Simulation summary

Zn₂SSe [P3m1]
functional: PBE
single-crystal elastic constant C33: 122.3 GPa
single-crystal elastic constant C44: 24.51 GPa

GeSi7 [P-43m], -3.6% biaxial strain in the (001) plane
functional: GFN1-xTB (tight binding)
minimum optical phonon frequency ω_min at the Γ point (imaginary modes negative): 83.23 1/cm

LiYZn6P5 [I4mm]
functional: PBE+D3(BJ)
cell volume per atom: 17 Å³ per atom

SnCuO₂ [P4mm]
functional: SCAN
electronic density of states near the Fermi level (within about 0.2 eV): 0.373 states/eV per atom
mean carrier speed at the Fermi energy: 3.787 10⁵ m/s

Ga₃AsSb₂ [I4̄m2]
functional: PBEsol
calculated bandgap energy: 0.0 eV

Ba2RuTaO6 [Fm-3m]
functional: HSE06
net magnetic moment μ: 0.1 μB per atom

CoPtNi₂Si₄ [Pm], (001)-plane biaxial strain: -1.2%
functional: r2SCAN
longest Co bond length in the first coordination shell: 2.821 Å
ε⊥ (normal to the (001) plane): 1.031 %

TiW₂MoS₈ [P3m1], uniaxially strained by +3% along [112̄0], zero transverse strain
functional: revTPSS
remark: doubtful
electronic density of states near the Fermi level (within about 0.4 eV): 0.134 states/eV per atom

PbAl₂TiO₆ [Imm2]
functional: PBE
remark: doubtful
electron effective mass m*: 2.57 m0

Ba3ZrTi2O9 [Amm2], -1% uniaxial strain along [100]
functional: PBE
a: 4.060 Å
b lattice parameter: 17.56 Å
lattice parameter c: 5.882 Å
mass per unit volume: 5.885 g cm⁻³
avg. NN distance rNN: 2.126 Å
shortest bond length from Zr to its first coordination sphere: 2.042 Å

CoFeTiO5 [Cm]
functional: HSE06
remark: doubtful: the run may have ended in a false, metastable or unconverged electronic or spin state
net magnetic moment μ: 0.0 μB per atom

TiO₂ [Pnma], applied [100]–[001] shear of +2.25%
functional: HSE06
calculated Eg^dir: 4.940 eV
experiment: unstrained TiO2 (anatase, I41/amd): smallest direct gap 3.98 eV (experiment quoted from earlier work)

moissanite-6H (SiC), (0001)-plane biaxial strain: -2%
functional: PBEsol
remark: doubtful
energy relative to the unstrained structure: 16.22 meV per atom

GeZn₂O₃ [P6₃mc]
functional: PBEsol
minimum optical phonon frequency ω_min at the Γ point (imaginary modes negative): -46.16 1/cm

MnPtNi6 [Fm-3m], +1.5% uniaxial strain along [001], other dimensions held
functional: PBEsol
electronic density of states near the Fermi level (within about 0.2 eV): 1.228 states/eV per atom
maximum site-projected spin moment: 3.460 Bohr magnetons
energy relative to the unstrained structure: 2.271 meV per atom
applied uniaxial stress (σ > 0 for tension): 4.366 GPa

NbW₃CrN₅ [P3m1]
functional: PBE
electronic density of states near the Fermi level (within about 0.2 eV): 0.584 states/eV per atom
spin polarization near EF: 26.88 %

ReO3-type WO₃, (001)-plane biaxial strain: +0.5%
functional: PBE
cell volume per atom: 14 Å³ per atom
experiment: unstrained WO3 (P21/c): volume 13.24 Å³/atom (diffraction)

ZnSe [P4/nmm], (001)-plane biaxial strain: -3%
functional: r2SCAN+D3(BJ)
remark: without LO-TO splitting
ω_max(Γ): 261 1/cm
experiment: unstrained ZnSe (zinc blende, F-43m): highest zone-centre phonon 205 cm⁻¹ (powder, 300 K, Raman scattering)

TiTa₂Al₉ [Fmmm], +1.5% biaxial strain parallel to (001), zero out-of-plane strain
functional: PET-OMat-S (machine-learned potential)
energy relative to the unstrained structure: 6.817 meV per atom
mean in-plane stress σ∥ (positive = tensile): 4.431 GPa

GaAlP₂ [P3m1]
functional: PBE
single-crystal elastic constant C33: 172.0 GPa
single-crystal elastic constant C44: 39.11 GPa
Poisson's ratio from the Hill-averaged bulk and shear moduli: 0.249
Vickers hardness (empirical model): 7.225 GPa
vL (polycrystal): 6.737 km/s
transverse acoustic velocity vT in polycrystalline form: 3.894 km/s

Ga₇AlP₆Sb₂ [Pm], (001)-plane biaxial strain: -2%
functional: PBEsol
energy relative to the unstrained structure: 8.025 meV per atom
mean in-plane stress σ∥ (positive = tensile): -2.888 GPa

hexagonal ReB₂ [P6₃/mmc], -1% uniaxial deformation along [11̄00]
functional: PET-OMat-S (machine-learned potential)
cell volume per atom: 9 Å³ per atom
experiment: unstrained ReB2 (P63/mmc): volume 9.08 Å³/atom (diffraction)

In5N2P3 [Cm], -3% biaxial strain in the (11-20) plane, other dimensions held
functional: r2SCAN
avg. NN distance rNN: 2.281 Å
shortest bond length from P to its first coordination sphere: 2.433 Å
longest P bond length in the first coordination shell: 2.487 Å

K2ZnZrO4 [F-43m], at 6 GPa
functional: PBEsol+U
cell volume per atom: 19 Å³ per atom